Formula & Symmetry & System & Method & Remark & Highest zone-center phonon frequency [cm-1] & measured \\
\hline
MgB & R$\bar{3}$m & - & PET-OMAD-S (machine-learned potential) & without LO-TO splitting & 779 & - \\
tetragonal Fe6AlGaSi4 (iron aluminum gallium silicide) & No. 139 & +3% uniaxial strain along [001] & DFT-HSE06 & without LO-TO splitting & 461 & - \\
CaLa$_{2}$PtN & P4/mmm & - & DFT-HSE06 & without LO-TO splitting & 438 & - \\
B$_{2}$AsN & P$\bar{4}$m2 & at p = 4 GPa & GFN1-xTB (tight binding) & without LO-TO splitting & 866 & - \\
barium plumbate (BaPbO$_{3}$) & R3m & - & DFT-r2SCAN & without LO-TO splitting & 566 & - \\
Ga$_{5}$Al$_{2}$SbAs$_{6}$ & R3m & +3% uniaxial strain parallel to [11$\bar{2}$0] & DFT-r2SCAN & without LO-TO splitting & 375 & - \\
LiHSe & Cc & - & DFT-PBEsol & without LO-TO splitting & 2226 & - \\
SbRh3 & Pm-3m & -2.4% biaxial strain in the (001) plane & PBEsol+SOC & without LO-TO splitting & 254 & - \\
K2HgSiS3Se & Cm & - & DFT-HSE06 & without LO-TO splitting & 527 & - \\
Sr$_{3}$Sc$_{2}$Au$_{2}$O$_{5}$Se$_{2}$ & I4/mmm & - & DFT-r2SCAN & without LO-TO splitting & 752 & - \\
marcasite iron ditelluride & Pnnm & at p = 4.5 GPa & DFT-r2SCAN & without LO-TO splitting & 288 & - \\
VF2Cl2 & P2/c & at 4.5 GPa & rVV10 & without LO-TO splitting & 595 & - \\
CuCdGaS$_{3}$ & Cm & -1.5% isotropic strain within the (001) plane & DFT-r2SCAN & without LO-TO splitting & 374 & - \\
Ti$_{2}$Pd$_{2}$GeSi & R3m & - & DFT-r2SCAN & without LO-TO splitting & 311 & - \\
HfSiC$_{2}$ & Cm & - & DFT-PBEsol & without LO-TO splitting & 772 & - \\
ilmenite-type LN & - & under +3% shear between [1$\bar{1}$00] and [11$\bar{2}$0] & DFT-r2SCAN & without LO-TO splitting & 790 & unstrained LiNbO3 (R-3): highest zone-centre phonon 738 cm⁻¹ (powder, Raman scattering) \\